## ordered PbSe0.5Te0.5 [P-1]
DFT-LDA results
calculated band gap: 0.53 eV
measured: PbSe0.5Te0.5 (alloy, Fm-3m): band gap = 0.3 eV (300 K, optical gap)

## Ni2Cu [I4/mmm]
GGA-PBEsol results
V/N: 10.7 Å³/atom

## MgCuAl2 [Cmcm], neutral vacant Mg site (VMg), 32-atom host supercell
GGA-PBE results
near-Fermi-level density of states (DOS, window half-width ≈ 0.4 eV): 0.289 states/eV per atom

## Nb2CN [P4/mmm], (110) surface, 8.8 Å film
GGA-PBE results
near-Fermi-level density of states (DOS, window half-width ≈ 0.2 eV): 0.491 states/eV per atom

## C15 HfZn2, Sc dopant on a Hf site (ScHf), substituted fraction x = 1/8
vdW-DF-cx results
near-Fermi-level density of states (DOS, window half-width ≈ 0.4 eV): 0.885 states/eV per atom

## ordered Mg0.5Zn0.5O [P3m1]
HSE06@PBE results
calculated minimum direct band gap: 3.417 eV
measured: Mg0.5Zn0.5O (alloy, P63mc): band gap = 4.5 eV (film)

## ordered Mg2Sn0.5Si0.5O4 [F-43m], Al dopant on a Mg site (AlMg), substituted fraction x = 1/8
r²SCAN results
length of lattice vector a: 8.350 Å
average distance from the dopant site to its 6 nearest neighbors: 1.963 Å
atomic volume change ΔΩ/Ω_0: 0.419 %

## Pb4SnSeTe4 [Imm2], (1 0 0) surface, 9.1 Å slab
GGA-PBE results
average nearest-neighbour interatomic distance: 3.005 Å
slab thickness between the outermost nuclei: 7.204 Å
shortest nearest-neighbor distance: 2.786 Å

## Os2P2NCl [Pc], (010) surface, 5.6 Å film
RPBE results
remark: doubtful: the gap is so narrow that the bands may be crossed or inverted
calculated minimum direct band gap: 0.575 eV

## ordered CdS0.5Se0.5 [R3m], neutral Se antisite on the S site (SeS), 28-atom cell, μ_i = μ_i(pure element)
GGA-PBE results
remark: doubtful: it includes the strain energy of another functional's geometry
formation energy E_f: 0.25 eV

## Sr3P4 [Fdd2], (0 1 0) surface, 12.9 Å slab
GGA-PBE results
ionization energy: 3.25 eV

## NaCl-type BaS
PBEsol+D3 results
V/N: 31.4 Å³/atom
measured: volume = 32.58 Å³/atom (diffraction)

## ScZnInO4 [R3m], Ga dopant on a Zn site (GaZn), substituted fraction x = 1/4
r²SCAN results
remark: doubtful
total magnetization of the cell: 0.124 Bohr magnetons
maximum spin magnetic moment on a single atom: 0.025 Bohr magnetons

## ZrTa3C4 [Pm-3m], neutral vacant Ta site (VTa), 32-atom cell, μ_i = μ_i(pure element)
GGA-PBE results
remark: doubtful: it includes the strain energy of another functional's geometry
formation energy E_f: 4.50 eV

## Mg2CdZnO4 [R3m], (11-20) surface, 6.2 Å film
GGA-PBE results
specific surface energy: 1.25 J/m²

## Cu2Al3 [P-3m1], (10-10) surface, 7.2 Å slab
DFT-LDA results
specific surface energy: 1.73 J/m²

## TaW5 [P2/m], (1 0 0) surface, 5.5 Å slab
DFT-LDA results
average nearest-neighbour interatomic distance: 2.541 Å
slab thickness between the outermost nuclei: 3.905 Å
shortest nearest-neighbor distance: 2.496 Å

## ordered TiSTe0.25Se0.75 [P3m1], nanosheet, number of layers: 1
PBE+D3(BJ) results
near-Fermi-level density of states (DOS, window half-width ≈ 0.2 eV): 0.283 states/eV per atom

## ordered Al0.75Ga0.25N [Pm-3m], neutral Al antisite on the Ga site (AlGa), 32-atom cell, μ_i = μ_i(pure element)
GGA-PBEsol results
formation energy E_f: -2.67 eV

## ordered W0.5Mo0.5Si2 [P2_1/m], (0 1 0) surface, 4.5 Å slab
GGA-PBEsol results
average nearest-neighbour interatomic distance: 2.527 Å
slab thickness between the outermost nuclei: 2.659 Å
shortest nearest-neighbor distance: 2.506 Å

## CdSnP2 [P3m1], (11-20) surface, 8.3 Å film
GGA-PBEsol results
average nearest-neighbour interatomic distance: 2.475 Å
slab thickness between the outermost nuclei: 7.128 Å
shortest nearest-neighbor distance: 2.395 Å

## HfZrSnSe6 [P3m1], Bi dopant on a Se site (BiSe) (site 6 of 6), substituted fraction x = 1/24
PBE+D3(BJ) results
length of lattice vector a: 3.755 Å
lattice parameter c: 18.35 Å
average distance from the dopant site to its 3 nearest neighbors: 3.035 Å
atomic volume change ΔΩ/Ω_0: 0.497 %

## Ge9Si [Cm], neutral Ge vacancy (site 6 of 9), 30-atom cell
DFT-LDA results
maximum spin magnetic moment on a single atom: 0.000 Bohr magnetons

## ordered NbS0.75Se1.25 [P3m1], Cl dopant on a Se site (ClSe) (site 5 of 5), substituted fraction x = 1/15
PET-OMAD-S (machine-learned potential) results
remark: doubtful: it includes the strain energy of another functional's geometry
substitutional energy: -0.95 eV

## TaSiC2 [P6_3mc], neutral interstitial F atom (F_{i}), 32-atom cell, μ_i = μ_i(pure element)
PET-MAD-S 1.6 (machine-learned potential) results
formation energy E_f: -1.77 eV

## GaAlN2 [P3m1], neutral Ga vacancy, 36-atom cell
GGA-PBE results
total magnetization of the cell: 3 Bohr magnetons
maximum spin magnetic moment on a single atom: 0.457 Bohr magnetons

## Hf2ZrS4Se2 [C2/m]
r²SCAN+D3(BJ) results
calculated minimum direct band gap: 1.176 eV

## rhombohedral NaNbO3 [R3c]
GGA-PBEsol results
V/N: 12.0 Å³/atom
measured: volume = 11.93 Å³/atom (84 K, diffraction)

## Sn [P63/mmc], (0001) surface, 3.8 Å film, hydrogen-capped
rVV10 results
ionization energy: 5.06 eV

## Ti3SnS8 [P-3m1]
optB88-vdW results
near-Fermi-level density of states (DOS, window half-width ≈ 0.4 eV): 0.208 states/eV per atom

## Fe3Ni [Cmmm], (0 1 0) surface, 7.8 Å slab
optB86b-vdW results
work function: 5.00 eV

## AgCl, (001) surface slab, thickness ≈ 11 Å
r²SCAN+rVV10 results
ionization energy: 5.62 eV